Simulation summary

According to HISS, VTi4S6Se4 (P3m1) (on the lattice of VSn4S6Se4) has a largest spin moment on one atom of 1.978 μB.

According to r²SCAN+D3(BJ), Pt₂Sn₂TiSe₁₀ (C2/m, no. 12) (at 3 GPa) has a longest distance from Ti to its first shell of neighbours of 2.569 Å and a change in volume of -7.593 %.

According to rev-vdW-DF2, 1T-PtS2 (P-3m1) has a shear modulus (Hill average) of 39.59 GPa, a Young's modulus (Hill average) of 94.80 GPa, an elastic constant C11 of 209.8 GPa, an elastic constant C12 of 62.65 GPa and an elastic constant C13 of 29.37 GPa.

At the DFT-PBEsol level, Nb₂Hf₃C₃N₂ (I4/mmm, no. 139) shows a density of states within about 0.2 eV of the Fermi level of 0.327 states/eV per atom, a shear modulus (Hill average) of 192.3 GPa, a Young's modulus (Hill average) of 470.8 GPa, an elastic constant C11 of 540.0 GPa, an elastic constant C12 of 218.4 GPa and an elastic constant C13 of 112.7 GPa.

At the DFT-PBEsol level, K3CuS2 (I41/amd) shows a volume of 28.0 Å³ per atom.

According to GAM, Au₂Ni₇ (P3̄1m, no. 162) has a volume of 13.0 Å³ per atom.

At the DFT (LDA) level, IrRuZnGa (F-43m) shows a density of states within about 0.2 eV of the Fermi level of 0.947 states/eV per atom and a mean Fermi velocity of 4.296 10⁵ m/s.

According to DFT-r2SCAN, C₁₄H₁₄I₆Sn (Cc, no. 9) has an electron effective mass of 0.44 electron masses.

According to DFT-r2SCAN, Cr₂P₂O₇ (C2/m, no. 12) has a volume of 11.7 Å³ per atom. Experimentally, Cr2P2O7 (C2/c) has a volume of 11.83 Å³/atom (140 K, diffraction).

According to DFT-HSE06, HfNb3In2 (P1) (-3% biaxial strain in the (001) plane, other dimensions held) has a density of states within about 0.4 eV of the Fermi level of 0.513 states/eV per atom, an energy relative to the unstrained cell of 36.78 meV/atom and a mean in-plane stress, positive in tension of -10.77 GPa.

At the rev-vdW-DF2 level, beta-InSe (P6₃/mmc, no. 194) (at 1 GPa) shows a lowest optical phonon at the zone centre (negative if imaginary) of 15.78 cm⁻¹.

According to MACE-MPA-0+D3(BJ) (machine-learned potential), Sb₄O₂S₂TeSe (P1̄, no. 2) (100% unlike-species pairs, P1̄ ordering) has a formation energy of -0.70 eV per atom.

At the DFT-r2SCAN level, SnLi₂GeTe₄ (Cm, no. 8) (remark: doubtful: it relaxed to a cell whose proportions differ from the given one's by over 8%) shows a hole mass (harmonic mean over directions) of 0.485 m_e.

According to DFT-PBEsol, Pt₃Te₂ (R32, no. 155) (+0.75% isotropic strain within the (112̄0) plane) has a volume of 20.9 Å³ per atom.

At the MACE-MPA-0 (machine-learned potential) level, Pb2Cd2S3Te (P4mm) shows a lowest optical phonon at the zone centre (negative if imaginary) of -109.6 cm⁻¹.

According to DFT-PBEsol, MnMg₂PN₄ (Fmm2, no. 42) has a largest spin moment on one atom of 3.131 μB.

According to PET-MAD-S 1.6+D3(BJ) (machine-learned potential), Xe (P6₃/mmc, no. 194) (at 8 GPa) has a volume of 36.9 Å³ per atom.

According to DFT-PBEsol, Tl₂GeSe₃ (P1̄, no. 2) (+1.5% (001) biaxial strain, out-of-plane dimension fixed) has a calculated smallest direct gap of 1.050 eV. Experimentally, unstrained Tl2GeSe3 (triclinic, P-1) has a band gap of 1.7 eV.

At the PET-OMAD-S (machine-learned potential) level, SnCdCu₂Te₄ (Aem2, no. 39) shows a shear modulus (Hill average) of 13.49 GPa, a Young's modulus (Hill average) of 36.92 GPa, a highest zone-centre vibration of the computed cell of 193.5 cm⁻¹, an energy relative to the I-42m order of 47.95 meV/atom, a Poisson's ratio (Hill average) of 0.368 and a longitudinal speed of sound in a polycrystal of 3.265 km/s.

At the DFT-PBEsol level, HgPb₄Te₅ (I4/mmm, no. 139) (-1% isotropic strain within the (001) plane) (remark: doubtful: the average over energy may be far from the value at the Fermi level itself, and can even change the other way) shows a density of states within about 0.2 eV of the Fermi level of 0.263 states/eV per atom.

At the DFT-PBEsol level, MnCrMo₂ (Fm3̄m, no. 225) shows a density of states within about 0.2 eV of the Fermi level of 1.007 states/eV per atom, a mean Fermi velocity of 3.222 10⁵ m/s, a Young's modulus (Hill average) of 283.9 GPa, an elastic constant C11 of 449.8 GPa, an elastic constant C12 of 199.7 GPa and an elastic constant C44 of 95.64 GPa.

At the r²SCAN+SOC level, AlAgRu₃W₃ (Pmm2, no. 25) shows a volume of 15.0 Å³ per atom.

According to GW (G₀W₀@r²SCAN), C₂₂H₂₄S₂ (P1̄, no. 2) has a calculated band gap of 4.61 eV.

According to DFT-PBEsol, Mo3Co3Ru2 (Pmm2) has a magnetic moment of 0.34 μB per atom.

At the DFT-HSE06 level, Sn₄CoRuCa₂ (Amm2, no. 38) (+1.5% isotropic strain within the (001) plane) shows a volume of 21.9 Å³ per atom.

According to DFT-r2SCAN, M'-TaLuO₄ (+2% isotropic strain within the (100) plane) has a volume of 12.3 Å³ per atom. Experiment gives unstrained TaLuO4 (P2/c) a volume of 11.92 Å³/atom (diffraction).

At the WC level, ZnMgSeTe (R3m, no. 160) shows a lowest optical phonon at the zone centre (negative if imaginary) of 39.50 cm⁻¹.

At the DFT-PBEsol level, Fe₇ScZr (Cm, no. 8) shows a formation energy of -0.17 eV per atom.

According to DFT-PBEsol, InF₃ (R3̄c, no. 167) (+0.75% isotropic strain within the (0001) plane) has a static dielectric constant of 6.2.

At the HSEsol level, Hf₂NbCr₃N₆ (P3m1, no. 156) (at 5 GPa) shows a magnetic moment of 0.61 μB per atom.

At the DFT-HSE06 level, Li₃ClI₂ (Imm2, no. 44) shows a calculated band gap of 5.21 eV.

At the GFN1-xTB (tight binding) level, Ge (Ia3̄, no. 206) shows a lowest optical phonon at the zone centre (negative if imaginary) of 75.42 cm⁻¹.